Computed values

[AM05] tetragonal GaCu2CaSi [I4mm]: density of states within about 0.2 eV of the Fermi level = 0.401 states/eV per atom
[GGA-PBEsol] CaAs2O6 [P-31m]: static permittivity = 11
[BEEF-vdW] cubic CoNbSi [F-43m]: hole mass (harmonic mean over directions) = 0.560 m_e, shear modulus (Hill average) = 104.6 GPa, Young's modulus (Hill average) = 265.0 GPa, elastic constant C11 = 326.3 GPa, elastic constant C12 = 121.3 GPa
[DFT-LDA] tetragonal ScSrBa2 [P4mm]: volume = 42 Å³/atom
[MACE-MPA-0 (machine-learned potential)] cubic NiMnTaTi [F-43m]: longitudinal speed of sound in a polycrystal = 4.954 km/s, transverse speed of sound in a polycrystal = 2.311 km/s, elastic Debye temperature = 322.8 K
[DFT-LDA] rhombohedral W3Hf2 [R-3m], same cell size and shape as Ti2W3: density of states within about 0.2 eV of the Fermi level = 0.763 states/eV per atom
[r²SCAN+D3(BJ)] monoclinic AlInSe2Te [Cm], (001) plane strained biaxially by -1.6%: density of states within about 0.2 eV of the Fermi level = 0.068 states/eV per atom, energy relative to the unstrained cell = 5.424 meV/atom, mean in-plane stress, positive in tension = -2.112 GPa
[GGA-PBEsol] Ti2NiPd5 [I4/mmm]: longitudinal speed of sound in a polycrystal = 5.818 km/s, transverse speed of sound in a polycrystal = 3.165 km/s, elastic Debye temperature = 436.3 K
[r2SCAN meta-GGA] cubic BAs, uniaxially strained by -1.5% along [001]: volume = 14 Å³/atom; vs experiment: unstrained BAs (F-43m): volume = 13.63 Å³/atom (diffraction)
[PBE0] PbCd5Te5S [R3] (remark: doubtful: it includes the strain energy of another functional's geometry): energy of mixing from PbCd5S6 and PbCd5Te6 in the R3 structure = 17.26 meV/atom
[r2SCAN meta-GGA] orthorhombic InB4N5 [Imm2]: volume = 7 Å³/atom
[GGA-PBEsol] rhombohedral Pb2Si3Ge5 [R3m]: density of states within about 0.2 eV of the Fermi level = 0.154 states/eV per atom, shear modulus (Hill average) = 29.22 GPa, Young's modulus (Hill average) = 75.00 GPa, elastic constant C11 = 98.80 GPa, elastic constant C12 = 37.99 GPa, elastic constant C13 = 34.07 GPa
[GGA-PBEsol] tetragonal Sn2Sc2La2N [I4/mmm], same cell size and shape as La2Sc2Ge2N: calculated band gap = 0.0 eV
[PET-OMat-S (machine-learned potential)] monoclinic Al7Pt [C2/m]: shear modulus (Hill average) = 32.97 GPa, Young's modulus (Hill average) = 87.95 GPa, Poisson's ratio (Hill average) = 0.334, longitudinal speed of sound in a polycrystal = 5.113 km/s, transverse speed of sound in a polycrystal = 2.553 km/s, elastic Debye temperature = 340.1 K
[HSE06 hybrid DFT] trigonal In2Pd2MgBa [P-3m1]: energy of formation = -0.7 eV/atom
[r2SCAN meta-GGA] tetragonal ZnCd2Se3 [I-4m2], P = 6 GPa: change in volume = -8.412 %
[GGA-PBEsol] Zr5Ru3 [P4/mmm] (remark: without LO-TO splitting): top optical phonon = 247 cm-1
[SCAN] tetragonal AlInLa2 [P4/mmm]: calculated band gap = 0.0 eV
[MACE-MPA-0 (machine-learned potential)] Ba2IrO4 [I4/mmm]: lowest optical phonon at the zone centre (negative if imaginary) = 80.03 cm⁻¹
[r2SCAN meta-GGA] A15 V3Si [Pm-3n], -2% uniaxial strain along [110]: lowest optical phonon at the zone centre (negative if imaginary) = 109.4 cm⁻¹
[HSE06 hybrid DFT] monoclinic Pb5Se4Te [C2/m], uniaxially strained by +1.5% along [001]: calculated band gap = 0.8 eV
[GGA-PBEsol] RbCl [R3m]: transverse speed of sound in a polycrystal = 1.640 km/s, elastic Debye temperature = 166.7 K; vs experiment: RbCl (Fm-3m): Debye temperature = 162 K (298 K, from elastic constants, from room-temperature elastic constants); RbCl (rock salt, Fm-3m): transverse speed of sound = 1.65 km/s (300 K, Hill average of single-crystal elastic constants, resonance)
[r²SCAN0] monoclinic AlInSe3 [C2/m]: calculated band gap = 2.6 eV
[r2SCAN meta-GGA] monoclinic Rb2Cs2HFBr2 [P2/m]: highest zone-centre vibration of the computed cell = 599.1 cm⁻¹